Computed values

Ge7Si5 (Cm, No. 8) ((001) biaxial strain, ε∥ = -3.6%, ε⊥ = 0) was studied in DFT (PBEsol) (remark: doubtful: the gap is so narrow that the bands may be crossed or inverted), where its calculated bandgap energy equals 0.11 eV.
Within LAK, AgHf (P4/nmm, No. 129) is found to have a calculated bandgap energy of 0.00 eV.
Experimentally, WSSe (P3m1) has an optical gap of 1.84 eV (film, 1 layer, photoluminescence band centre). WSSe (P-3m1, No. 164) (-1.5% (0001) biaxial strain) was studied in HSE06@PBE, where its calculated bandgap energy equals 1.18 eV.
Within PBEsol+D3, CdMgTe2 (P3m1, No. 156) is found to have a calculated bandgap energy of 1.41 eV.